Simulation summary

r²SCAN predicts that erbium cobalt germanide (ErCo2Ge2) (space group #139) has a total magnetic moment per atom of 0.52 Bohr magnetons per atom. Measurements on ErCo2Ge2 (I4/mmm) find a saturation moment per atom of 1.6 μB (in a saturating field, in the basal plane, 1.85 K, SQUID magnetisation isotherm).

HISS gives praseodymium manganese silicide (PrMnSi) (space group #129) a total magnetic moment per atom of 2.26 Bohr magnetons per atom.